Simulation summary

Sr2MgBiSb in Cmc21
functional: r2SCAN+rVV10
average volume per atom: 35 A^3/atom

KHF2 in R-3m
functional: r2SCAN
average volume per atom: 17 A^3/atom
measured: KHF2 (I4/mcm): volume = 13.68 Å³/atom (diffraction)

Ce3ZrO7 in Cmcm
functional: r2SCAN+U
average volume per atom: 15 A^3/atom

Ti6Co2N in P21/c
functional: r2SCAN
average volume per atom: 14 A^3/atom

Li2US4 in Imma
functional: r2SCAN
average volume per atom: 22 A^3/atom

PdAsTe4 in P2/m
functional: r2SCAN+rVV10
average volume per atom: 27 A^3/atom

Ca2MnRh4As3 in P-4m2
functional: r2SCAN
average volume per atom: 18 A^3/atom

Nb2RhSi2 in C2/m
functional: r2SCAN
average volume per atom: 15 A^3/atom